Calculated properties

DFT (PBEsol) run on AlGaInN3 [Cm, no. 8] finished: average volume per atom = 12.3 Å^3/atom
DFT (PBE) run on GeSiN2O [Cm] (remark: doubtful) finished: mh* (harmonic average over directions) = 2.801 m0
MACE-MPA-0+D3(BJ) (machine-learned potential) run on ordered YTa0.5Nb0.5O4 [P2, no. 3] finished: frequency of the lowest Γ-point optical mode (negative values denote imaginary frequencies) = 122.0 cm^-1
DFT (PBEsol) run on SnCsCl2Br perovskite [P4/mmm, no. 123], (001) in-plane biaxial strain of +2% finished: strain energy = 5.596 meV/atom, ⟨σ∥⟩ (tension positive) = 1.159 GPa
SevenNet-0 (machine-learned potential) run on ordered Cs0.25Rb0.75I0.5Br0.5 [I4/mmm, no. 139] finished: average volume per atom = 50.3 Å^3/atom
rev-vdW-DF2 run on Pd3Nb2Se8 [Pbam] finished: theoretical direct band gap = 0.673 eV
r2SCAN meta-GGA run on FeHgCsF6 [Imma, no. 74] finished: magnetization M = 0.00 μB/atom
DFT (PBEsol) run on Ag7Li [Fm-3m, no. 225], at the lattice parameters of LiPd7 finished: average nearest-neighbor distance ⟨dNN⟩ = 2.719 angstrom, mean distance between the silver site and the 12 closest atoms = 2.719 angstrom
DFT (PBE) run on R-MnO2 finished: unit cell dimension a = 9.291 angstrom, unit-cell edge length b = 2.870 angstrom, unit-cell edge length c = 4.599 angstrom, mass per unit volume = 4.708 g/cm³, average nearest-neighbor distance ⟨dNN⟩ = 1.890 angstrom, shortest O–neighbor distance in the first coordination shell = 1.882 angstrom [measured: a = 4.5, c = 9.3 Å (ramsdellite, approximate, rounded value, on the paper's own axes), density 4.874 g/cm³ (ramsdellite, from unit cell)]
DFT-LDA run on Ta3WC4 [C2/c] finished: DOS within ~0.4 eV of EF = 0.320 states/eV per atom, ΔE relative to the C2/m ordered structure (42% unlike pairs) = -0.219 meV/atom
PET-OMat-S (machine-learned potential) run on InSbSTe2 [R3m, no. 160] finished: formation enthalpy = -0.05 eV atom⁻¹
DFT (PBE) run on TiHfPbCaO6 [P-42c, no. 112] (remark: doubtful) finished: mh* (harmonic average over directions) = 1.374 m0
r2SCAN meta-GGA run on Ba3Ti2SnO9 [P4/mmm], +2.4% biaxial strain in the (100) plane finished: me* = 0.72 m0
DFT (PBE) run on GaTi6BSb [P-6, no. 174], pressurized to 16 GPa finished: average volume per atom = 14.5 Å^3/atom
optB88-vdW run on ordered Mg0.25Zn0.75O [P3m1, no. 156] finished: theoretical E_gap = 1.39 eV [measured: Mg0.25Zn0.75O (alloy, wurtzite, P63mc): band gap 3.8 eV (film, 300 K, optical absorption)]
DFT (PBE) run on layered Cs3Sb2I9, (0001) in-plane biaxial strain of +0.8% finished: average volume per atom = 49.9 Å^3/atom [measured: unstrained Cs3Sb2I9 (P-3m1): volume 46.04 Å³/atom (diffraction)]